Simulation summary

According to HSE06+D3(BJ), Cu2SiCl6 (R3) has a cell volume per atom of 20.2 A^3/atom.
At the DFT (r2SCAN) level, LiIn2SbTe2 (I-4m2) shows a cell volume per atom of 33.9 A^3/atom.
According to DFT (r2SCAN), NbWTiC3 (Amm2) has a cell volume per atom of 10.9 A^3/atom.
According to DFT (PBEsol), NiCu2 (Cmcm) has a cell volume per atom of 11.0 A^3/atom.
At the DFT (PBEsol) level, Cs2S (Fm-3m) shows a cell volume per atom of 42.6 A^3/atom. Measurements on Cs2S (Pnma) find a volume of 39.93 Å³/atom (diffraction).
At the WC level, Hf2N2Se (Immm) shows a cell volume per atom of 17.2 A^3/atom.
According to hybrid DFT (HSE06), NbSiP (P4/nmm) has a cell volume per atom of 14.9 A^3/atom.
At the DFT (r2SCAN) level, Sb3AlNAs3 (Cm) (remark: doubtful: it relaxed to a cell whose proportions differ from the given one's by over 8%) shows a cell volume per atom of 26.0 A^3/atom.
At the hybrid DFT (HSE06) level, In4AsP3 (Cm) shows a cell volume per atom of 26.4 A^3/atom.
According to DFT (r2SCAN), ordered Cd0.4Zn0.6Se (I-4m2) has a cell volume per atom of 25.0 A^3/atom.
At the DFT (r2SCAN) level, V2CO (R3m) shows a cell volume per atom of 9.1 A^3/atom.
According to DFT (r2SCAN), GaAl2BN4 (I-42m) (at 6 GPa) has a cell volume per atom of 9.1 A^3/atom.
According to DFT (PBEsol), AlB2-type CaSi2 has a cell volume per atom of 19.8 A^3/atom. Measurements on CaSi2 (P-3m1) find a volume of 22.25 Å³/atom (diffraction).
According to DFT (r2SCAN), ordered Rb0.5K0.5Se0.5S0.5 (P3m1) has a cell volume per atom of 34.9 A^3/atom.
According to HISS, A15 Mo3Sn (Pm-3n) ((110) in-plane biaxial strain of -0.8%) has a cell volume per atom of 15.9 A^3/atom.
According to rev-vdW-DF2, Hf2ZnGa3 (R-3m) has a cell volume per atom of 16.5 A^3/atom.
According to PET-OMAD-S (machine-learned potential), MgSe2 (Pnnm) has a cell volume per atom of 22.7 A^3/atom.
According to DFT (PBEsol), Sr3Ti2HfO9 (P-3m1) has a cell volume per atom of 12.4 A^3/atom.
According to BEEF-vdW, ordered Mg0.25Zn0.75S0.75Se0.25 (Cm) has a cell volume per atom of 22.0 A^3/atom.
At the rVV10 level, Sn2Zn3SeTe4 (R-3m) shows a cell volume per atom of 27.1 A^3/atom.
At the rVV10 level, WPtS3Se (Cm) shows a cell volume per atom of 20.4 A^3/atom.
At the GFN1-xTB (tight binding) level, Al3PAs2 (P3m1) (+1% [1-100] uniaxial strain) shows a cell volume per atom of 21.6 A^3/atom.
According to DFT (LDA), Ag2HgSiTeSe3 (Pmn2_1) has a cell volume per atom of 25.7 A^3/atom.
According to r²SCAN+SOC, Rh3Pt (I4/mmm) has a cell volume per atom of 14.1 A^3/atom.